Calculated properties

Task: estimate the PBE result for Hf5CN4 in I4/m (remark: doubtful: it includes the strain energy of another functional's geometry).
Answer: formation energy -1.65 eV atom⁻¹

Q: What does r2SCAN give for ThVB4 in Cmmm, No. 65?
A: The density of states within about 0.4 eV of the Fermi energy is 0.248 states/eV per atom, the Hill-averaged shear modulus GH is 186.2 GPa, the Young's modulus E in the Hill approximation is 433.8 GPa, the Poisson's ratio νH in the Hill approximation is 0.165, the polycrystalline longitudinal sound velocity is 7.502 km/s and the S-wave velocity of the polycrystalline material is 4.753 km/s.

Q: What does PET-MAD-S 1.6 (machine-learned potential) give for CuAlNF in P3m1, No. 156?
A: The min. optical phonon freq. at Γ (imag. as negative) is -77.42 1/cm.

Task: estimate the PBE result for GeSiO4 in P-42_1m, No. 113 (external pressure of 2.5 GPa).
Answer: orientationally averaged effective hole mass (harmonic average) 1.308 m_e

Q: What does PBEsol give for double perovskite Sr2NiTeO6 in C2/m, No. 12?
A: The formation energy is -1.93 eV atom⁻¹.

Task: estimate the PBEsol result for Pb4AlGa3Si4H4 in P3m1.
Answer: density of states within about 0.4 eV of the Fermi energy 0.186 states/eV per atom

Task: estimate the PBE+D3(BJ) result for β-H2CdO2 (-0.8% biaxial strain parallel to (0001)).
Answer: strain energy 0.702 meV atom⁻¹ and average in-plane stress (σxx + σyy)/2 (tensile > 0) -1.148 GPa

Q: What does PBE give for Fe3CoNi8 in Pmmm, No. 47?
A: The density of states within about 0.4 eV of the Fermi energy is 0.786 states/eV per atom, the spin polarization near the Fermi level is -53.76 % and the maximum spin magnetic moment on a single atom is 2.810 Bohr magnetons.

Q: What does PBE+D3(BJ) give for rocksalt carborundum?
A: The density of states within about 0.2 eV of the Fermi energy is 0.145 states/eV per atom.

Task: estimate the r2SCAN result for Ta2NbVO10 in Pm, No. 6.
Answer: cell volume per atom 13.5 A^3/atom

Q: What does MACE-MPA-0 (machine-learned potential) give for TiMn2 Laves phase?
A: The cell volume per atom is 12.7 A^3/atom.
When TiMn2 (P63/mmc) is measured, the volume is 13.27 Å³/atom (diffraction).

Q: What does LDA give for platinum (Pt)?
A: The N(EF) is 1.890 states/eV per atom and the ⟨vF⟩ is 4.378 10⁵ m/s.

Task: estimate the RPBE result for ferroelectric orthorhombic hafnium dioxide (-1.2% biaxial strain parallel to (001)).
Answer: theoretical electronic band gap 4.39 eV
In the lab, unstrained HfO2 (monoclinic, P21/c) shows a band gap of 5.8 eV.

Q: What does WC give for cubic perovskite yttrium monoaluminate?
A: The electron band mass is 0.45 m_e.

Task: estimate the PBE result for a two-dimensional crystal of Ga6Te3Se2S (strained +1% along both in-plane axes).
Answer: strain energy 1.151 meV atom⁻¹ and average in-plane stress σ2D (+ tensile, − compressive) 0.575 N/m

Task: estimate the PBE0@PBE result for Ge2Sb2S2Te3 in Cm, No. 8 (external pressure of 4 GPa) (remark: doubtful: the step to a band edge, which was taken from another method's bands, may not hold here).
Answer: theoretical electronic band gap 0.93 eV